1. 3R-silver aluminium oxide, at 3 GPa: DFT (LDA) mean atomic volume 10.5 Å³ per atom [measured: AgAlO2 (P63/mmc) at ambient pressure: volume 11.09 Å³/atom (diffraction)]
2. chalcostibite CuSbS2 [Pnma], +1.2% biaxial strain in the (100) plane: DFT (r2SCAN) mean atomic volume 21.4 Å³ per atom [measured: unstrained CuSbS2 (Pnma): volume 20.70 Å³/atom (diffraction)]
3. RhKS2 [No. 166]: PET-OMat-S (machine-learned potential) mean atomic volume 24.0 Å³ per atom
4. Ga3AlP4 [P-4m2], +1.5% biaxial strain in the (001) plane: DFT (r2SCAN) mean atomic volume 20.6 Å³ per atom
5. MgBa2B2S6 [No. 12]: PET-MAD-S 1.6 (machine-learned potential) mean atomic volume 22.6 Å³ per atom
6. AgPtZr4 [No. 123]: SOGGA mean atomic volume 19.9 Å³ per atom
7. Zn3Mg3S4Se2 [No. 99]: BEEF-vdW mean atomic volume 18.6 Å³ per atom
8. Cr4TaTi [No. 216], under biaxial strain of -2% in the (110) plane: r²SCAN+rVV10 mean atomic volume 13.1 Å³ per atom